At the PW91 level, PtCoNi2Si8 (space group R3m) (at 6 GPa) shows a V/N of 13.5 Å³/atom.

According to PET-OMAD-S (machine-learned potential), Na6S5O (space group P31m) (+3.6% biaxial strain in the (0001) plane) has a V/N of 22.0 Å³/atom.

According to DFT-LDA, ScInN2 (space group R-3m) has a V/N of 11.5 Å³/atom.

According to PET-OMAD-S (machine-learned potential), Pb2ZnS2Se (space group I-4m2) has a V/N of 29.2 Å³/atom.

At the Stillinger-Weber (force field) level, Zn6SSe3Te2 (space group P3m1) shows a V/N of 24.3 Å³/atom.

According to EAM (force field), Ti2Ag (space group I4/mmm) ([110] axis strained uniaxially by +1.5%) has a V/N of 17.9 Å³/atom.

According to r2SCAN+D3(BJ), Sb4S3Se3 (space group Pm) ([010] axis strained uniaxially by -0.5%) has a V/N of 26.0 Å³/atom.

At the DFT-LDA level, Hf3Zr (space group Pmm2) (external pressure of 2 GPa) shows a V/N of 20.7 Å³/atom.

According to DFT-LDA, Ga3ScAl2N6 (space group P31m) has a V/N of 11.1 Å³/atom.

According to r2SCAN meta-GGA, rock-salt AlN has a V/N of 8.2 Å³/atom. In experiments on AlN (P63mc), the volume is 10.43 Å³/atom (diffraction).

According to DFT-LDA, GeSSe (space group P3m1) has a V/N of 20.0 Å³/atom.

According to DFT (PBE), SrPtZn (space group Ima2) (biaxially strained by -0.8% in the (001) plane) has a V/N of 22.5 Å³/atom.

At the r2SCAN meta-GGA level, LiBi (space group P4/mmm) (at 2 GPa) shows a V/N of 22.7 Å³/atom.

At the DFT (PBEsol) level, ScI2 (space group Fm-3m) shows a V/N of 31.5 Å³/atom.

According to SevenNet-0 (machine-learned potential), LaYTi2O6 (space group Fm-3m) has a V/N of 12.1 Å³/atom.

According to PET-OMat-S (machine-learned potential), GdGaAl2O6 (space group Cm) has a V/N of 12.0 Å³/atom.

At the r2SCAN+rVV10 level, Hf3Zr2Se10 (space group P-3m1) (biaxially strained by +1% in the (0001) plane) shows a V/N of 25.8 Å³/atom.

According to DFT (PBE), Ta3NbRu4 (space group I4/mmm) (external pressure of 16 GPa) has a V/N of 15.1 Å³/atom.

At the r2SCAN+rVV10 level, Ta2WCN2 (space group Amm2) shows a V/N of 11.4 Å³/atom.

At the PET-OMat-S (machine-learned potential) level, Tl2Ga2SeTe3 (space group Fmm2) shows a V/N of 31.4 Å³/atom.

According to GFN1-xTB (tight binding), GeSi5N8 (space group Pm) ([100] axis strained uniaxially by +0.8%) has a V/N of 11.6 Å³/atom.

According to MACE-MPA-0 (machine-learned potential), In3NSb2 (space group P3m1) has a V/N of 28.7 Å³/atom.

At the r2SCAN+rVV10 level, rock-salt YSe (space group Fm-3m) shows a V/N of 23.7 Å³/atom. Measurements on it find a volume of 23.76 Å³/atom (diffraction).

At the rigid-ion Morse (force field) level, ZrSi2O6 (space group C222) shows a V/N of 17.7 Å³/atom.

At the MACE-MPA-0 (machine-learned potential) level, Co2NiSi6 (space group I4/mmm) ([100] axis strained uniaxially by -1%) shows a V/N of 13.0 Å³/atom.

At the DFT (PBEsol) level, L12 Fe3Ni (biaxially strained by -2.4% in the (111) plane) shows a V/N of 10.1 Å³/atom.

At the DFT (PBEsol) level, LiSbS2 (space group C2/c) shows a V/N of 19.7 Å³/atom.

According to r2SCAN meta-GGA, fluorite-type CoSi2 (space group Fm-3m) has a V/N of 12.5 Å³/atom. Experimentally, it has a volume of 12.87 Å³/atom (diffraction).

At the DFT (PBE) level, DyNi4C (space group P6/mmm) shows a V/N of 12.2 Å³/atom.

According to SCAN, NaMg14Nb (space group P-6m2) has a V/N of 22.3 Å³/atom.

According to SevenNet-0 (machine-learned potential), YAg2 (space group I4/mmm) has a V/N of 21.9 Å³/atom.

At the SevenNet-l3i5+D3(BJ) (machine-learned potential) level, BaGaBO3H2 (space group P63/m) shows a V/N of 12.3 Å³/atom.